Computed values

1. ordered AgGaTe₀.₅S₁.₅ [C2]: HSE theoretical least direct gap 1.91 eV
2. Li3FeO3 [Pnma]: HSE theoretical least direct gap 4.38 eV
3. CuGaSnS4 [I-4]: HSE theoretical least direct gap 2.09 eV
4. Li₂BeSiO₄ (lithium beryllium silicate) [Pc]: HSE theoretical least direct gap 8.39 eV
5. MgCa₂SrSi₂O₈ [P-3]: HSE theoretical least direct gap 6.92 eV
6. ordered Cd₀.₈Zn₀.₂S [R3m]: HSE theoretical least direct gap 2.23 eV, theoretical band gap with spin-orbit coupling 2.20 eV
7. CaCu3Ti4O12 [Im-3]: HSE theoretical least direct gap 3.37 eV, density 5.09 g/cm³, energy above competing phases 10 meV/atom [experiment: smallest direct gap = 2.2 eV (powder, optical absorption at room temperature)]
8. Ti2TaO6 [C2/m]: r2SCAN+U theoretical least direct gap 0.82 eV